Computed values

Crystal  Space group  Case  Method  Mean atomic volume [A^3/atom]  experiment
Mg$_{2}$SbN$_{3}$  C2/m, No. 12  no spin  DFT (r2SCAN)  11  -
FeVTe2  P21/c  -  DFT (r2SCAN)  25  -
Ca6SnO8  Fm-3m  -  hybrid DFT (HSE06)  14  -
V$_{2}$Pd$_{5}$Pt$_{5}$  C2/m, No. 12  -  r2SCAN+rVV10  15  -
PdTe$_{4}$  Pmna, No. 53  -  rev-vdW-DF2  28  -
Hf$_{12}$Sn$_{3}$NbO$_{32}$  P1, No. 1  -  DFT (r2SCAN)  12  -
BaPt$_{4}$In$_{4}$  P4$_{2}$/nmc, No. 137  -  DFT (r2SCAN)  23  -
CaGe$_{4}$O$_{9}$  P321, No. 150  -  DFT (r2SCAN)  12  -
beta′-molybdic anhydride  P2$_{1}$/c, No. 14  -  r2SCAN+U  13  volume 13.34 Å³/atom (diffraction)
RbYCdS$_{3}$  Cmcm, No. 63  -  r2SCAN+rVV10  27  -
Ba3PdAs2  Pnma  -  r2SCAN+rVV10  31  -
PbIn2S4  C2/m  -  DFT (r2SCAN)  25  PbIn2S4 (Pnma): volume 22.13 Å³/atom (diffraction)
MgAs$_{2}$O$_{6}$  P-31m, No. 162  -  r2SCAN+U  10  -
Y$_{2}$Nb$_{2}$C$_{3}$  C2/m, No. 12  -  DFT (r2SCAN)  16  -
Li$_{2}$GeTe$_{3}$  Imm2, No. 44  -  r2SCAN+rVV10  30  -
calcite-type scandium orthoborate  -  no spin  DFT (r2SCAN)  10  ScBO3 (R-3c): volume 9.93 Å³/atom (diffraction)
Hf$_{3}$C$_{2}$O  C2/m, No. 12  -  DFT (PBEsol)  12  -
TiMoB2  Amm2  -  DFT (r2SCAN)  10  -
Hf$_{3}$Pd$_{2}$PtGa$_{3}$  P-6, No. 174  -  DFT (r2SCAN)  17  -
Gd$_{3}$In$_{5}$O$_{12}$  Ia-3d, No. 230  -  BEEF-vdW  15  -
2H-NbSe2  P63/mmc  -  rev-vdW-DF2  22  volume 21.44 Å³/atom (diffraction)
Sr$_{4}$Zr$_{3}$TiO$_{12}$  P-1, No. 2  -  hybrid DFT (HSE06)  13  -
BaPd$_{3}$Zn$_{2}$  P6/mmm, No. 191  -  DFT (r2SCAN)  19  -
CuGaSnS4  I-4  -  HSE06+D3  21  -
AgCuAl$_{2}$Te$_{4}$  I-4, No. 82  -  HSEsol  28  -
Zn$_{4}$BeS$_{5}$  I-4m2, No. 119  -  r2SCAN+rVV10  18  -
Sr2Ca2P2O  I4/mmm  -  r2SCAN+rVV10  23  -
β-Li2TiO3  C2/c  -  DFT (r2SCAN)  9  volume 8.86 Å³/atom (diffraction)
VRu$_{15}$B$_{24}$  P3m1, No. 156  -  DFT (r2SCAN)  9  -
HfTe  P4/nmm, No. 129  -  DFT (r2SCAN)  26  -
SrZr$_{2}$Rh$_{3}$  P4/mmm, No. 123  -  DFT (r2SCAN)  20  -
kyawthuite (bismuth antimonate)  C2/c, No. 15  -  r2SCAN+rVV10  13  volume 12.86 Å³/atom (293 K, diffraction)